* intermetallic Pd2Cu2InSn (space group I4mm): HISS lowest optical phonon at the zone centre (negative if imaginary) 63.66 cm⁻¹
* Li2NaInCl6 (space group R3), -1.6% biaxial strain in the (10-10) plane: hybrid DFT (HSE06) calculated smallest direct gap 5.165 eV, energy relative to the unstrained cell 1.633 meV/atom, mean in-plane stress, positive in tension -0.744 GPa
* ordered Ga0.4Al0.2In0.4N (space group R3m): DFT (r2SCAN) formation energy -0.52 eV/atom
* ruthenium, ε_[1-100] = -2%, uniaxial: MS-PBEl calculated band gap 0.00 eV [experiment: unstrained Ru (P63/mmc): band gap = 0 eV (a metal, no gap)]
* Mg5ZnS3Se3 (space group R3): DFT (PBEsol) static dielectric constant 7.6
* SrPt2GeAl (space group I-4m2): hybrid DFT (HSE06) (remark: without LO-TO splitting) highest zone-center phonon 275 cm-1
* ordered Mg0.4Zn0.6Se0.8Te0.2 (space group Imm2), at p = 8 GPa: DFT (r2SCAN) lowest optical phonon at the zone centre (negative if imaginary) 31.89 cm⁻¹, mean electronic relative permittivity 5.684, long-wavelength refractive index (mean over directions) 2.384
* PdAg5 (space group Cmmm), +0.8% biaxial strain in the (100) plane: hybrid DFT (HSE06) density of states within about 0.2 eV of the Fermi level 0.211 states/eV per atom, energy relative to the unstrained cell 0.785 meV/atom, mean in-plane stress, positive in tension 0.851 GPa
* Y4ZrScZn6 (space group C2/m): SevenNet-l3i5 (machine-learned potential) (remark: without LO-TO splitting) highest zone-center phonon 164 cm-1
* intermetallic Mg2PdAg (space group Fm-3m): r²SCAN+rVV10 density of states within about 0.2 eV of the Fermi level 0.311 states/eV per atom, mean Fermi velocity 11.64 10⁵ m/s, Drude plasma energy (mean over directions) 8.338 eV, resistivity times mean free path, ρλ (mean over directions) 8.548 10⁻¹⁶ Ω m²
* PbFCl-type lanthanum fluorosulfide: DFT (PBEsol) formation energy -3.16 eV/atom
* intermetallic MgZr3 (space group Pmmn): DFT (PBEsol) volume 21.8 Å³/atom
* rubidium tribromide (space group P-1): GW (G0W0 from PBE) calculated smallest direct gap 3.960 eV
* AlB4N5 (space group I-4m2), biaxially strained by -1.5% in the (001) plane: PET-OMAD-S (machine-learned potential) energy relative to the unstrained cell 6.487 meV/atom, mean in-plane stress, positive in tension -10.67 GPa
* Nb3Ir (space group Pm-3n): DFT (PBEsol) volume 16.7 Å³/atom [experiment: volume = 16.89 Å³/atom (diffraction)]
* intermetallic ScCoAl2 (space group P4/mmm): DFT (PBEsol) (remark: doubtful: the cell and its end members may not have kept one structure) energy of mixing from ScAl and CoAl in the Pm-3m structure 201.7 meV/atom
* palladium silver carbide (PdAgC2) (space group P63/mmc): hybrid DFT (HSE06) (remark: without LO-TO splitting) highest zone-center phonon 682 cm-1
* hcp lead, hexagonal close-packed starting structure: PET-OMAD-S (machine-learned potential) (remark: without LO-TO splitting) highest zone-center phonon 61 cm-1
* molybdenum aluminum gallium antimonide (Mo3AlGa2Sb3) (space group Fmm2), biaxially strained by -2.4% in the (100) plane: DFT (r2SCAN) lattice constant a 4.937 Å, lattice constant b 14.32 Å, lattice constant c 8.396 Å, density 9.169 g/cm³, mean distance to the nearest neighbour 2.722 Å, shortest distance from Sb to its first shell of neighbours 2.711 Å
* thallium silver telluride (TlAgTe) (space group P-6m2): DFT (r2SCAN) formation energy -0.24 eV/atom [experiment: TlAgTe (Pnma): formation enthalpy = -64 kJ/mol, or -0.22 eV per atom (at 298 K, by electromotive force measurements)]
* Ag2InGaSe4 (space group I-42m): r²SCAN+D3(BJ)-ATM electron effective mass 0.06 m_e
* ordered Nb0.5Ta0.5SiC2 (space group P3m1), ε_[11-20] = -0.8%, uniaxial: optB88-vdW density of states within about 0.2 eV of the Fermi level 0.401 states/eV per atom, energy relative to the unstrained cell 0.846 meV/atom, uniaxial stress, positive in tension -2.584 GPa
* SbGa3P4 (space group P3m1): PET-OMat-S (machine-learned potential) lowest optical phonon at the zone centre (negative if imaginary) 36.43 cm⁻¹
* scheelite-type BaWO4 (space group I41/a): DSH calculated smallest direct gap 8.163 eV